{"compound": "WMoS4", "system": "2D form, ε_biax = +0.5% in plane", "method": "PBEsol", "ionization energy [eV]": 5.86}
{"compound": "silicon carbide", "space_group": "#38", "system": "+3% biaxial strain parallel to (001), zero out-of-plane strain", "method": "PBEsol", "remark": "without LO-TO splitting", "highest zone-center phonon frequency [cm-1]": 837, "expt.": "unstrained SiC (3C (zinc blende), F-43m): highest zone-centre phonon 797.5 cm⁻¹ (292 K, FTIR reflectance)"}
{"compound": "AlB2-type BaGa2", "method": "PET-OMat-S (machine-learned potential)", "bulk modulus [GPa]": 33}
{"compound": "Tb3NiSi2", "space_group": "#62", "method": "PBE", "lattice constant a [Å]": 11.33, "lattice constant b [Å]": 4.129, "lattice constant c [Å]": 11.31, "expt.": "a = 11.308, b = 4.131, c = 11.225 Å (polycrystal, 298 K, powder X-ray diffraction, on the paper's own axes)"}
{"compound": "SbVSe4", "space_group": "P-6m2", "system": "+2% biaxial strain in the (0001) plane", "method": "PBE+D3(BJ)", "volume [Å³/atom]": 22.8}
{"compound": "zinc-blende aluminum antimonide", "system": "+3% [001] uniaxial strain", "method": "PBEsol", "remark": "doubtful", "static dielectric constant": 13.6, "expt.": "unstrained AlSb (F-43m): static permittivity 12.04"}
{"compound": "AlSc2In2N5", "space_group": "#160", "method": "PBE", "volume [Å³/atom]": 11.5}
{"compound": "Sc2Al3B3N8", "space_group": "#6", "method": "r2SCAN", "mean electron effective mass [m_e]": 1.37}
{"compound": "CoGeVO4", "space_group": "#62", "method": "PBE+U", "formation energy [eV/atom]": -1.92}
{"compound": "A15 trivanadium silicide", "space_group": "#223", "system": "biaxially strained by -0.5% in the (111) plane", "method": "r2SCAN", "remark": "without LO-TO splitting", "highest zone-center phonon frequency [cm-1]": 359}
{"compound": "Al5P2As3", "space_group": "#160", "system": "biaxially strained by +0.5% in the (0001) plane", "method": "PET-OMat-S (machine-learned potential)", "volume [Å³/atom]": 22.6}
{"compound": "BaPbSn2O6", "space_group": "#121", "system": "biaxially strained by +1.5% in the (001) plane", "method": "PBE", "strain normal to the (001) plane [%]": -1.120}
{"compound": "SrCaPb2Se6", "space_group": "I-42m", "method": "PBEsol", "formation energy [eV/atom]": -0.77}
{"compound": "MnFeNi", "space_group": "#107", "system": "+2.25% [001] uniaxial strain", "method": "PET-OMat-S (machine-learned potential)", "remark": "not the ground state", "energy relative to the unstrained cell [meV/atom]": 2.755, "uniaxial stress, positive in tension [GPa]": 3.817}
{"compound": "Hf4Co7Ge6", "space_group": "#229", "system": "biaxially strained by +1.5% in the (110) plane", "method": "rev-vdW-DF2", "density of states within about 0.4 eV of the Fermi level [states/eV per atom]": 0.503}
{"compound": "potassium tetrabromoplatinate", "space_group": "#123", "system": "biaxially strained by +0.8% in the (001) plane", "method": "B3LYP", "theoretical band gap [eV]": 3.14}